Calculated properties

ZnGeN2 (R3m) / PBE+D3 (remark: doubtful: it includes the strain energy of another functional's geometry) / ΔHf -0.10 eV per atom
HfTiSr2O6 (No. 123), at 6 GPa / PBE / average volume per atom 12.8 Å3/atom
Nb3WSi8 (Immm) / MACE-MPA-0 (machine-learned potential) (remark: without LO-TO splitting) / maximum zone-center phonon frequency (no LO-TO splitting) 376 cm⁻¹
Ni3SO6 (No. 146) / PBEsol (remark: not the ground state; doubtful) / directionally averaged hole effective mass (harmonic mean) 3.557 m0
CuAg2Ni3 (No. 156) / PBE / magnetic moment per atom 0.27 Bohr magnetons per atom
Sn2VS6 (No. 164), +3% uniaxial strain along [0001] / rev-vdW-DF2 / unit cell dimension a 3.558 Å / c-axis lattice parameter 17.78 Å / mass per unit volume 4.095 g/cm³ / nearest-neighbor distance averaged over all atoms 2.519 Å / smallest first-neighbour distance of tin 2.561 Å / longest center-to-vertex distance in the Sn coordination polyhedron 2.562 Å
alpha-Sc / PBEsol (remark: without LO-TO splitting) / maximum zone-center phonon frequency (no LO-TO splitting) 236 cm⁻¹ [experiment: highest zone-centre phonon = 230.5 cm⁻¹ (inelastic neutron scattering)]
double perovskite BiCuCs2Cl6, at 8 GPa / PBEsol / conduction-band effective mass 0.38 m0